Calculated properties

Compound  Space group  experiment  Theory  Remark  Result
Ca26MnO27  Fm-3m  -  r²SCAN0  the magnetic order is undecided  maximum magnetic moment on an individual atom 4.42 μ_B; saturation magnetization 0.08 T
GaMo4Te4Se4  F-43m  -  r²SCAN+rVV10  the magnetic order is undecided  maximum magnetic moment on an individual atom 0.20 μ_B; saturation magnetization 0.04 T
CeNi4In  F-43m  -  DFT-r2SCAN  the magnetic order is undecided  maximum magnetic moment on an individual atom 0.15 μ_B; saturation magnetization 0.05 T; unsigned degree of spin polarisation at E_F 5 %; magnetic energy difference ΔE = E_other − E_FM (lowest-energy other order) 1 meV per magnetic atom
Ca3HfV12O32  C2/m  -  DFT-HSE06  the magnetic order is undecided  maximum magnetic moment on an individual atom 1.46 μ_B; saturation magnetization 0.11 T; magnetic energy difference ΔE = E_other − E_FM (lowest-energy other order) 0.0 meV per magnetic atom
Ca4FeZr4Ge7O28  P1  -  DFT-r2SCAN  the magnetic order is undecided  maximum magnetic moment on an individual atom 2.92 μ_B; saturation magnetization 0.08 T; magnetic energy difference ΔE = E_other − E_FM (lowest-energy other order) 0.0 meV per magnetic atom
Co21Sn2B6  Fm-3m  saturation moment per atom = 0.514 μB (tau (Cr23C6 type), per Co atom, extrapolated to 0 K and infinite field)  DFT-r2SCAN  -  maximum magnetic moment on an individual atom 2.13 μ_B; saturation magnetization 1.08 T; unsigned degree of spin polarisation at E_F 51 %; magnetic energy difference ΔE = E_other − E_FM (lowest-energy other order) 25 meV per magnetic atom
Sr3Co2O4Cl2  I4/mmm  -  DFT-r2SCAN  -  maximum magnetic moment on an individual atom 2.41 μ_B; saturation magnetization 0.00 T; magnetic energy difference ΔE = E_other − E_FM (lowest-energy other order) -38 meV per magnetic atom
Ca3La2Ag3VF18  Pm  -  PBE0  -  maximum magnetic moment on an individual atom 1.50 μ_B; saturation magnetization 0.06 T; magnetic energy difference ΔE = E_other − E_FM (lowest-energy other order) 0.0 meV per magnetic atom
MnPt5In  P4/mmm  -  DFT-r2SCAN  -  maximum magnetic moment on an individual atom 4.04 μ_B; saturation magnetization 0.43 T; unsigned degree of spin polarisation at E_F 10 %; magnetic energy difference ΔE = E_other − E_FM (lowest-energy other order) 5 meV per magnetic atom
BaRhO3  C2/m  -  DFT-r2SCAN  -  maximum magnetic moment on an individual atom 0.59 μ_B; saturation magnetization 0.17 T; unsigned degree of spin polarisation at E_F 100 %; magnetic energy difference ΔE = E_other − E_FM (lowest-energy other order) 14 meV per magnetic atom
Ho5CoBi2  Pnma  -  r²SCAN+rVV10  4f moments left out  maximum magnetic moment on an individual atom 0.63 μ_B; saturation magnetization 0.01 T; unsigned degree of spin polarisation at E_F 34 %; magnetic energy difference ΔE = E_other − E_FM (lowest-energy other order) 5 meV per magnetic atom
MnPd3Cu4  Pmm2  -  DFT-r2SCAN  the magnetic order is undecided  maximum magnetic moment on an individual atom 4.04 μ_B; saturation magnetization 0.49 T; unsigned degree of spin polarisation at E_F 9 %; magnetic energy difference ΔE = E_other − E_FM (lowest-energy other order) 4 meV per magnetic atom
MoO(SO4)  P-1  -  DFT-HSE06  -  maximum magnetic moment on an individual atom 1.45 μ_B; saturation magnetization 0.00 T; magnetic energy difference ΔE = E_other − E_FM (lowest-energy other order) -8 meV per magnetic atom
BaLaO  P4/nmm  -  DFT-r2SCAN  the magnetic order is undecided  maximum magnetic moment on an individual atom 0.15 μ_B; saturation magnetization 0.00 T; unsigned degree of spin polarisation at E_F 0.00 %; magnetic energy difference ΔE = E_other − E_FM (lowest-energy other order) -3 meV per magnetic atom
Ba8Au5  C2/m  -  DFT-r2SCAN  the magnetic order is undecided  maximum magnetic moment on an individual atom 0.03 μ_B; saturation magnetization 0.01 T; unsigned degree of spin polarisation at E_F 10 %
Ca2TaMoO6  P2_1/c  -  DFT-HSE06  -  maximum magnetic moment on an individual atom 1.63 μ_B; saturation magnetization 0.00 T; magnetic energy difference ΔE = E_other − E_FM (lowest-energy other order) -27 meV per magnetic atom
Ni3Rh2  R-3m  -  DFT-r2SCAN  -  maximum magnetic moment on an individual atom 1.01 μ_B; saturation magnetization 0.74 T; unsigned degree of spin polarisation at E_F 60 %; magnetic energy difference ΔE = E_other − E_FM (lowest-energy other order) 29 meV per magnetic atom
CaPrCrO4  Cmc2_1  -  r²SCAN+rVV10  4f moments left out  maximum magnetic moment on an individual atom 2.25 μ_B; saturation magnetization 0.00 T; magnetic energy difference ΔE = E_other − E_FM (lowest-energy other order) -112 meV per magnetic atom
GdThTe6  Amm2  -  r²SCAN+rVV10  -  maximum magnetic moment on an individual atom 7.07 μ_B; saturation magnetization 0.00 T; unsigned degree of spin polarisation at E_F 0.00 %; magnetic energy difference ΔE = E_other − E_FM (lowest-energy other order) -6 meV per magnetic atom
Ca2CuO2Cl2  I4/mmm  ordered moment = 0.25 μB (for Cu, neutron diffraction)  DFT-r2SCAN  -  maximum magnetic moment on an individual atom 0.50 μ_B; saturation magnetization 0.00 T; magnetic energy difference ΔE = E_other − E_FM (lowest-energy other order) -84 meV per magnetic atom
MnNiAs  P-62m  -  DFT-r2SCAN  -  maximum magnetic moment on an individual atom 3.79 μ_B; saturation magnetization 0.00 T; unsigned degree of spin polarisation at E_F 0.00 %; magnetic energy difference ΔE = E_other − E_FM (lowest-energy other order) -24 meV per magnetic atom
Fe6AlGe  P4/mmm  -  DFT-r2SCAN  -  maximum magnetic moment on an individual atom 2.70 μ_B; saturation magnetization 1.80 T; unsigned degree of spin polarisation at E_F 34 %; magnetic energy difference ΔE = E_other − E_FM (lowest-energy other order) 47 meV per magnetic atom
VAs  P6_3/mmc  -  r²SCAN+rVV10  -  maximum magnetic moment on an individual atom 1.52 μ_B; saturation magnetization 0.00 T; unsigned degree of spin polarisation at E_F 0.00 %; magnetic energy difference ΔE = E_other − E_FM (lowest-energy other order) -95.5 meV per magnetic atom
Co4Zn  I4/m  -  DFT-r2SCAN  -  maximum magnetic moment on an individual atom 1.86 μ_B; saturation magnetization 1.44 T; unsigned degree of spin polarisation at E_F 54 %; magnetic energy difference ΔE = E_other − E_FM (lowest-energy other order) 160 meV per magnetic atom